[r²SCAN+rVV10] 2H-moly disulfide: highest mode slope = 3.2 cm-1/GPa, highest mode Gruneisen parameter = 0.27, least Gruneisen parameter of modes from 50 cm-1 = 0.15, bulk modulus = 40 GPa; vs measured: bulk modulus = 53.4 GPa (powder, energy-dispersive synchrotron XRD in a diamond anvil cell)
[r²SCAN+U] Ca1 Mo1 O3 (Pnma, No. 62): highest mode slope = 4.6 cm-1/GPa, highest mode Gruneisen parameter = 1.05, least Gruneisen parameter of modes from 50 cm-1 = 0.34, bulk modulus = 177 GPa
[DFT-r2SCAN] Ru2 Si2 Th1 (I4/mmm, No. 139): highest mode slope = 2.8 cm-1/GPa, highest mode Gruneisen parameter = 1.24, least Gruneisen parameter of modes from 50 cm-1 = 0.9, bulk modulus = 172 GPa
[DFT-r2SCAN] magnesium difluoride (MgF2) (Pbcn, No. 60): highest mode slope = 6.7 cm-1/GPa, highest mode Gruneisen parameter = 1.29, least Gruneisen parameter of modes from 50 cm-1 = -0.8, bulk modulus = 101 GPa; vs measured: bulk modulus = 69 GPa (α-PbO2 type)
[DFT-r2SCAN] C1 Ge1 La2 O7 (P-1, No. 2): highest mode slope = 6.9 cm-1/GPa, highest mode Gruneisen parameter = 0.46, bulk modulus = 96 GPa
[DFT-r2SCAN] C15 HfZn2: highest mode slope = 4.1 cm-1/GPa, highest mode Gruneisen parameter = 1.79, least Gruneisen parameter of modes from 50 cm-1 = 1.7, bulk modulus = 122 GPa
[r²SCAN+rVV10] PuBr3-type dysprosium trichloride: highest mode slope = 4.0 cm-1/GPa, highest mode Gruneisen parameter = 0.35, least Gruneisen parameter of modes from 50 cm-1 = 0.21, bulk modulus = 25 GPa
[DFT-r2SCAN] Al2 Ba3 Si2 (Immm, No. 71): highest mode slope = 9.3 cm-1/GPa, highest mode Gruneisen parameter = 0.94, least Gruneisen parameter of modes from 50 cm-1 = 0.3, bulk modulus = 37 GPa
[DFT-r2SCAN] Ba1 Mg3 N4 Ti1 (Cm, No. 8): highest mode slope = 5.8 cm-1/GPa, highest mode Gruneisen parameter = 0.86, least Gruneisen parameter of modes from 50 cm-1 = 0.43, bulk modulus = 112 GPa
[r²SCAN+U] double perovskite Sm2NiMnO6: highest mode slope = 5.8 cm-1/GPa, highest mode Gruneisen parameter = 1.65, least Gruneisen parameter of modes from 50 cm-1 = 0.01, bulk modulus = 185 GPa
[DFT-r2SCAN] O6 Sc3 Y1 (Ia-3, No. 206): highest mode slope = 4.7 cm-1/GPa, highest mode Gruneisen parameter = 1.26, least Gruneisen parameter of modes from 50 cm-1 = -1.9, bulk modulus = 175 GPa
[DFT-r2SCAN] C4 Ta3 Ti1 (Pm-3m, No. 221): highest mode slope = 3.0 cm-1/GPa, highest mode Gruneisen parameter = 1.54, least Gruneisen parameter of modes from 50 cm-1 = 1.4, bulk modulus = 323 GPa